{"formula": "rock salt lanthanum antimonide", "xc": "MACE-MPA-0 (machine-learned potential)", "volume [Å³/atom]": 35.3, "measured": "volume 34.17 Å³/atom (diffraction)"}
{"formula": "NaNCO", "sg": "R3m", "case": "+1.2% biaxial strain in the (0001) plane", "xc": "WC", "volume [Å³/atom]": 14.7, "measured": "unstrained NaNCO (R3m): volume 13.93 Å³/atom (diffraction)"}
{"formula": "B2 CoAl", "sg": "Pm-3m", "case": "at 10 GPa", "xc": "PET-OMat-S (machine-learned potential)", "volume [Å³/atom]": 11.0}
{"formula": "wurtzite gallium nitride", "case": "-1% uniaxial strain along [0001]", "xc": "PBE+rVV10L", "volume [Å³/atom]": 11.6, "measured": "unstrained GaN (P63mc): volume 11.52 Å³/atom (diffraction)"}
{"formula": "BeCdSSe", "sg": "P3m1", "case": "-1.5% biaxial strain in the (0001) plane", "xc": "MACE-MPA-0 (machine-learned potential)", "volume [Å³/atom]": 21.0}
{"formula": "ordered Si₀.₅Sn₀.₅", "sg": "P-6m2", "xc": "DFT-PBEsol", "volume [Å³/atom]": 26.8}
{"formula": "ZrMo₃N₄", "sg": "P-6m2", "xc": "SevenNet-0 (machine-learned potential)", "volume [Å³/atom]": 10.7}
{"formula": "Li₂CaGeO₄ (lithium calcium germanate)", "sg": "I-42m", "xc": "DFT-PBE", "volume [Å³/atom]": 11.4, "measured": "volume 10.89 Å³/atom (diffraction)"}
{"formula": "AuScGe", "sg": "P6₃mc", "xc": "DFT-r2SCAN", "volume [Å³/atom]": 18.6, "measured": "volume 18.34 Å³/atom (diffraction)"}
{"formula": "metacinnabar (mercury sulfide)", "xc": "DFT-PBE", "volume [Å³/atom]": 27.0, "measured": "volume 25.05 Å³/atom (diffraction)"}
{"formula": "wurtzite zinc oxide", "sg": "P6₃mc", "case": "+1.6% biaxial strain in the (0001) plane", "xc": "DFT-PBEsol", "volume [Å³/atom]": 12.0, "measured": "unstrained ZnO (P63mc): volume 11.90 Å³/atom (293 K, diffraction)"}
{"formula": "β-silicon carbide", "case": "at 2 GPa", "xc": "GFN1-xTB (tight binding)", "volume [Å³/atom]": 11.2, "measured": "SiC (F-43m) at ambient pressure: volume 10.35 Å³/atom (diffraction)"}
{"formula": "double perovskite AgCs₂AsBr₆", "xc": "DFT (LDA)", "volume [Å³/atom]": 30.1}
{"formula": "layered lithium cobalt oxide", "case": "at 10 GPa", "xc": "DFT-PBEsol", "volume [Å³/atom]": 7.5, "measured": "LiCoO2 (R-3m) at ambient pressure: volume 8.04 Å³/atom (298 K, diffraction)"}
{"formula": "rutile MgF2", "sg": "P42/mnm", "case": "+1% uniaxial strain along [001]", "xc": "LAK", "volume [Å³/atom]": 10.8, "measured": "unstrained MgF2 (P42/mnm): volume 10.73 Å³/atom (diffraction)"}
{"formula": "3R-calcium disilicide", "xc": "DFT-r2SCAN", "volume [Å³/atom]": 22.4, "measured": "CaSi2 (P-3m1): volume 22.25 Å³/atom (diffraction)"}